Simulation summary

Q: What does GGA-PBEsol give for ordered Mg₀.₅Zn₀.₅O (P-4m2) (under an applied pressure of 10 GPa)?
A: The unit-cell parameter a is 3.202 Å, the cell parameter along the c axis is 4.328 Å, the ρ_calc is 4.555 g/cm³, the mean NN distance is 1.928 Å, the minimum distance from O to its nearest neighbors is 1.923 Å and the maximum distance from O to its first-shell neighbors is 1.941 Å.

Q: What does r²SCAN give for YNbO₄ (P-4m2) (under an applied pressure of 20 GPa)?
A: The unit-cell parameter a is 3.488 Å, the cell parameter along the c axis is 5.169 Å, the ρ_calc is 6.490 g/cm³, the mean NN distance is 2.081 Å, the minimum distance from Nb to its nearest neighbors is 2.013 Å and the maximum distance from Nb to its first-shell neighbors is 2.013 Å.
In experiments on YNbO4 (β-fergusonite, C2/c) at ambient pressure, the density is 5.57 g/cm³ (calculated from cell).

Task: estimate the GGA-PBEsol result for ordered SrHf₀.₅Ti₀.₅O₃ (Pmm2) (uniaxial strain ∥ [010]: -1%).
Answer: unit-cell parameter a 4.019 Å, cell parameter along the b axis 7.853 Å, cell parameter along the c axis 4.073 Å, ρ_calc 6.428 g/cm³, mean NN distance 2.083 Å and minimum distance from O to its nearest neighbors 1.833 Å

Task: estimate the r²SCAN result for CaMg₂Bi₂ (P-3m1).
Answer: unit-cell parameter a 4.747 Å, cell parameter along the c axis 7.707 Å, ρ_calc 5.595 g/cm³ and mean NN distance 2.996 Å
In the lab, it shows a = 4.724 Å (trigonal CaAl2Si2-type, 300 K, powder XRD) and a density of 5.8 g/cm³ (Al2CaSi2 type, direct density measurement).

Q: What does PBE+D3(BJ) give for 1T-TiTe₂ (P-3m1) (uniaxial strain ∥ [1-100]: -1.2%)?
A: The unit-cell parameter a is 3.666 Å, the cell parameter along the c axis is 6.388 Å, the ρ_calc is 6.719 g/cm³, the mean NN distance is 2.739 Å, the minimum distance from Ti to its nearest neighbors is 2.739 Å and the maximum distance from Ti to its first-shell neighbors is 2.748 Å.
In the lab, unstrained TiTe2 (hexagonal, P-3m1) shows a density of 6.34 g/cm³. In the lab, unstrained TiTe2 (octahedral coordination, P-3m1) shows a = 3.766, c = 6.491 Å.

Task: estimate the GGA-PBEsol result for NiFe (R-3m) (uniaxial strain ∥ [0001]: +1%).
Answer: unit-cell parameter a 2.467 Å, cell parameter along the c axis 12.33 Å, ρ_calc 8.777 g/cm³, mean NN distance 2.467 Å, minimum distance from Fe to its nearest neighbors 2.467 Å and maximum distance from Fe to its first-shell neighbors 2.500 Å
In the lab, unstrained NiFe (tetrataenite, P4/mmm) shows a density of 8.275 g/cm³ (calculated from cell).

Task: estimate the GGA-PBEsol result for LaYTa₂O₈ (P2) (biaxial ε∥ = +1%, (010) plane).
Answer: unit-cell parameter a 5.250 Å, cell parameter along the b axis 5.499 Å, cell parameter along the c axis 5.433 Å, ρ_calc 7.655 g/cm³, mean NN distance 2.000 Å and minimum distance from Ta to its nearest neighbors 1.875 Å

Task: estimate the GGA-PBEsol result for Hf₅CuSn₃ (P6₃/mcm) (biaxial ε∥ = +1%, (0001) plane).
Answer: unit-cell parameter a 8.570 Å, cell parameter along the c axis 5.721 Å, ρ_calc 11.98 g/cm³, mean NN distance 2.797 Å, minimum distance from Sn to its nearest neighbors 2.933 Å and maximum distance from Sn to its first-shell neighbors 3.614 Å
When unstrained Hf5CuSn3 (P63/mcm) is measured, a = 8.51 Å (X-ray powder diffraction).

Task: estimate the r²SCAN result for LuYAl₂O₆ (R32) (under an applied pressure of 3 GPa).
Answer: unit-cell parameter a 5.223 Å, cell parameter along the c axis 12.51 Å, ρ_calc 6.974 g/cm³, mean NN distance 1.943 Å, minimum distance from Al to its nearest neighbors 1.873 Å and maximum distance from Al to its first-shell neighbors 1.880 Å

Q: What does GGA-PBEsol give for SnSi₃CGe₃ (Amm2) (uniaxial strain ∥ [010]: +1%)?
A: The unit-cell parameter a is 3.641 Å, the cell parameter along the b axis is 8.300 Å, the cell parameter along the c axis is 9.748 Å, the ρ_calc is 4.880 g/cm³, the mean NN distance is 2.231 Å and the minimum distance from Ge to its nearest neighbors is 2.391 Å.

Q: What does GGA-PBEsol give for RuNiSi4 (R-3m)?
A: The unit-cell parameter a is 3.862 Å, the cell parameter along the c axis is 19.38 Å, the ρ_calc is 5.416 g/cm³, the mean NN distance is 2.352 Å, the minimum distance from Ni to its nearest neighbors is 2.325 Å and the maximum distance from Ni to its first-shell neighbors is 2.364 Å.

Q: What does GGA-PBE give for Ag₃Cu₃Sn₂ (Pm) (biaxial ε∥ = +1%, (001) plane)?
A: The unit-cell parameter a is 4.991 Å, the cell parameter along the b axis is 4.564 Å, the cell parameter along the c axis is 6.044 Å, the ρ_calc is 9.067 g/cm³, the mean NN distance is 2.739 Å and the minimum distance from Cu to its nearest neighbors is 2.632 Å.

Q: What does GGA-PBE give for HfRu₂IrO₈ (Pmmm) (biaxial ε∥ = +3%, (100) plane)?
A: The unit-cell parameter a is 3.111 Å, the cell parameter along the b axis is 6.732 Å, the cell parameter along the c axis is 6.752 Å, the ρ_calc is 8.231 g/cm³, the mean NN distance is 2.024 Å and the minimum distance from Ir to its nearest neighbors is 2.022 Å.

Task: estimate the GGA-PBEsol result for CdS (P6₃mc) (uniaxial strain ∥ [0001]: +1.5%).
Answer: unit-cell parameter a 4.095 Å, cell parameter along the c axis 27.26 Å, ρ_calc 4.848 g/cm³, mean NN distance 2.522 Å, minimum distance from S to its nearest neighbors 2.522 Å and maximum distance from S to its first-shell neighbors 2.529 Å
As measured, unstrained CdS (greenockite, hexagonal, P63mc) has a density of 4.82 g/cm³.

Task: estimate the GGA-PBE result for BaCdBiF (P4/nmm) (uniaxial strain ∥ [001]: +1%).
Answer: unit-cell parameter a 4.697 Å, cell parameter along the c axis 10.07 Å, ρ_calc 7.138 g/cm³, mean NN distance 2.880 Å, minimum distance from Cd to its nearest neighbors 3.036 Å and maximum distance from Cd to its first-shell neighbors 3.321 Å

Q: What does PBE+U give for Sr₅Fe₂V₃O₁₄ (P-3m1)?
A: The unit-cell parameter a is 5.780 Å and the cell parameter along the c axis is 11.71 Å.

Q: What does GGA-PBEsol give for Ga₂AlAs₃ (P3m1) (biaxial ε∥ = +3%, (0001) plane)?
A: The unit-cell parameter a is 4.144 Å, the cell parameter along the c axis is 9.702 Å, the ρ_calc is 4.502 g/cm³, the mean NN distance is 2.468 Å, the minimum distance from Al to its nearest neighbors is 2.463 Å and the maximum distance from Al to its first-shell neighbors is 2.508 Å.

Task: estimate the PBE+U result for SrVF6 (Cmme).
Answer: unit-cell parameter a 7.372 Å, cell parameter along the b axis 10.71 Å and cell parameter along the c axis 5.258 Å

Q: What does GGA-PBEsol give for a 2D form of CrTaSe₄ (uniaxial strain εxx = +0.8%, x ∥ shortest lattice vector)?
A: The unit-cell parameter a is 3.473 Å, the cell parameter along the b axis is 5.856 Å, the mean NN distance is 2.497 Å, the height difference Δz between the highest and lowest atoms is 3.204 Å, the minimum distance from Ta to its nearest neighbors is 2.550 Å and the maximum distance from Ta to its first-shell neighbors is 2.577 Å.

Task: estimate the r²SCAN result for BeLa₂Sb₂Te (P-6m2) (under an applied pressure of 6 GPa).
Answer: unit-cell parameter a 4.492 Å, cell parameter along the c axis 11.73 Å, ρ_calc 5.332 g/cm³, mean NN distance 2.666 Å, minimum distance from Te to its nearest neighbors 3.321 Å and maximum distance from Te to its first-shell neighbors 3.321 Å

Q: What does GGA-PBEsol give for a 2D form of SnSeTe?
A: The unit-cell parameter a is 3.907 Å, the mean NN distance is 2.795 Å, the height difference Δz between the highest and lowest atoms is 3.388 Å, the minimum distance from Sn to its nearest neighbors is 2.738 Å and the maximum distance from Sn to its first-shell neighbors is 2.908 Å.

Task: estimate the GGA-PBEsol result for AgAlMo₂O₈ (P-3m1) (under an applied pressure of 1.5 GPa).
Answer: unit-cell parameter a 5.543 Å, cell parameter along the c axis 6.140 Å, ρ_calc 4.621 g/cm³, mean NN distance 1.828 Å and ⟨d⟩ from the Ag site to its 6 NNs 2.469 Å

Q: What does GGA-PBEsol give for VHfCN (R3m) (biaxial ε∥ = -0.5%, (0001) plane)?
A: The unit-cell parameter a is 3.061 Å, the cell parameter along the c axis is 14.98 Å, the ρ_calc is 10.47 g/cm³, the mean NN distance is 2.131 Å, the minimum distance from Hf to its nearest neighbors is 2.213 Å and the maximum distance from Hf to its first-shell neighbors is 2.222 Å.

Task: estimate the GGA-PBE result for In₅Bi₃ (I4/mcm).
Answer: unit-cell parameter a 8.426 Å, ρ_calc 8.428 g/cm³, mean NN distance 3.266 Å, minimum distance from In to its nearest neighbors 3.212 Å and maximum distance from In to its first-shell neighbors 3.911 Å
In experiments on it, a = 8.544, c = 12.68 Å (tetragonal).

Q: What does PBE+D3(BJ) give for CuC5N3H4S (P21) (+0.5% biaxial strain in the (001) plane)?
A: The unit-cell parameter a is 3.755 Å, the cell parameter along the b axis is 10.61 Å, the cell parameter along the c axis is 8.124 Å, the ρ_calc is 2.095 g/cm³, the mean NN distance is 1.235 Å and the minimum distance from Cu to its nearest neighbors is 1.886 Å.

Q: What does rev-vdW-DF2 give for HfPdSe₄ (P2/m)?
A: The unit-cell parameter a is 5.881 Å, the cell parameter along the b axis is 3.752 Å, the cell parameter along the c axis is 6.168 Å, the ρ_calc is 7.333 g/cm³, the mean NN distance is 2.588 Å and the interaxial angle β in the conventional cell is 91.53 °.

Q: What does PBE+D3(BJ) give for chloromagnesite (MgCl₂)?
A: The unit-cell parameter a is 3.615 Å, the cell parameter along the c axis is 17.53 Å, the ρ_calc is 2.390 g/cm³ and the mean NN distance is 2.500 Å.
In experiments on it, a = 3.632, c = 17.795 Å (chloromagnesite, 298 K, X-ray diffraction) and the density is 2.32 g/cm³ (rhombohedral).

Q: What does PBE+D3(BJ) give for TiMoSe₄ (Pmma) (under an applied pressure of 1 GPa)?
A: The unit-cell parameter a is 12.29 Å, the cell parameter along the b axis is 3.316 Å, the cell parameter along the c axis is 5.833 Å, the ρ_calc is 6.420 g/cm³, the mean NN distance is 2.524 Å and the minimum distance from Ti to its nearest neighbors is 2.524 Å.

Task: estimate the GGA-PBEsol result for wurtzite AlAs (P6₃mc).
Answer: unit-cell parameter a 4.011 Å, cell parameter along the c axis 6.593 Å, ρ_calc 3.685 g/cm³, mean NN distance 2.459 Å, minimum distance from As to its nearest neighbors 2.459 Å and maximum distance from As to its first-shell neighbors 2.469 Å
When AlAs (zincblende, F-43m) is measured, the density is 3.7 g/cm³ (298 K).

Q: What does GGA-PBEsol give for ScGa₂AlO₆ (P4/mmm) (under an applied pressure of 6 GPa)?
A: The unit-cell parameter a is 3.771 Å, the cell parameter along the c axis is 7.665 Å, the ρ_calc is 4.683 g/cm³, the mean NN distance is 1.969 Å, the minimum distance from Sc to its nearest neighbors is 1.885 Å and the maximum distance from Sc to its first-shell neighbors is 2.050 Å.

Task: estimate the GGA-PBE result for InOF (Fddd).
Answer: unit-cell parameter a 7.141 Å, cell parameter along the b axis 8.475 Å, cell parameter along the c axis 10.32 Å, ρ_calc 6.372 g/cm³, mean NN distance 2.162 Å and minimum distance from F to its nearest neighbors 2.155 Å
Experimentally, it has a = 7.039, b = 8.356, c = 10.186 Å (diffraction, on the paper's own axes) and a density of 6.6 g/cm³.

Q: What does GGA-PBEsol give for PdPtGeSi (Pm) (biaxial ε∥ = +2%, (001) plane)?
A: The unit-cell parameter a is 5.756 Å, the cell parameter along the b axis is 3.665 Å, the cell parameter along the c axis is 5.953 Å, the ρ_calc is 10.64 g/cm³, the mean NN distance is 2.455 Å and the minimum distance from Pt to its nearest neighbors is 2.426 Å.